HSE06@PBE run on trigonal Cd2BaP2 (space group P-3m1), -1.5% biaxial strain in the (11-20) plane finished: calculated energy band gap = 1.4 eV; vs lab value: unstrained Cd2BaP2 (P-3m1): band gap = 1.46 eV (powder, photoluminescence)
r2SCAN meta-GGA run on Ti3MoN4 (space group R-3m) finished: electronic DOS in a window of about ±0.2 eV centered on the Fermi energy = 0.465 states/eV per atom
DFT (PBEsol) run on orthorhombic AuTlSe (space group Cmcm) finished: calculated energy band gap = 0.3 eV
r2SCAN meta-GGA run on rhombohedral Mo3NbHf2 (space group R-3m), +2% biaxial strain in the (0001) plane, other dimensions held finished: average nearest-neighbour interatomic distance = 2.880 angstrom, minimum first-shell distance around Nb = 2.724 angstrom, longest Nb bond length in the first coordination shell = 2.724 angstrom
r2SCAN+D3(BJ) run on 1T-hafnium(IV) telluride (space group P-3m1), -0.8% uniaxial strain along [11-20] finished: calculated energy band gap = 0.0 eV
HSE06 hybrid DFT run on Hf2Nb3MoN6 (space group Amm2), -3% biaxial strain in the (001) plane finished: average volume per atom = 10 Å^3/atom
PET-MAD-S 1.6 (machine-learned potential) run on orthorhombic ordered W0.75Mo0.25O3 (space group Pmmm), +0.8% biaxial strain in the (010) plane finished: strain energy per atom = 2.064 meV per atom, mean in-plane stress (negative in compression) = 3.042 GPa
rVV10 run on tetragonal Al5FeHf (space group P4/mmm), -3.6% biaxial strain in the (110) plane, other dimensions held (remark: doubtful: the average over energy may be far from the value at the Fermi level itself, and can even change the other way) finished: electronic DOS in a window of about ±0.2 eV centered on the Fermi energy = 0.372 states/eV per atom
HSE06 hybrid DFT run on orthorhombic Ti3SiGe (space group Cmcm) finished: ΘD (elastic) = 464.7 K
PET-OMat-S (machine-learned potential) run on orthorhombic ordered Ta1.5Nb1.5W (space group Imm2) finished: average volume per atom = 18 Å^3/atom
HSE06 hybrid DFT run on tetragonal Al2Co (space group I4/mmm), on the lattice of RuAl2 finished: calculated energy band gap = 0.0 eV
DFT (PBEsol) run on Au2ZnIn3 (space group Pn-3m) finished: electronic DOS in a window of about ±0.4 eV centered on the Fermi energy = 0.345 states/eV per atom